DFT results

Compound  Space group  Case  Functional  Remark  Result  lab value
InGaAl2O6  Cm  +3% biaxial strain in the (100) plane  HSE06@PBE  -  calculated smallest direct gap 4.021 eV  -
NbTaO₅  Pm, #6  -  LDA  -  lattice constant a 3.798 Å; lattice constant c 6.714 Å; density 6.308 g/cm³; β of the conventional cell 106.3 °; longest distance from O to its first shell of neighbours 2.221 Å  -
ferroelectric NaNO₂  -  +0.8% uniaxial strain parallel to [001]  PBEsol  -  calculated smallest direct gap 2.565 eV  unstrained NaNO2 (Imm2): optical gap 3.22 eV (77 K, optical absorption onset)
HMnO2  Pmn21  -  r²SCAN  not the ground state  volume 8.5 Å³/atom  HMnO2 (Pnma): volume 8.72 Å³/atom (diffraction)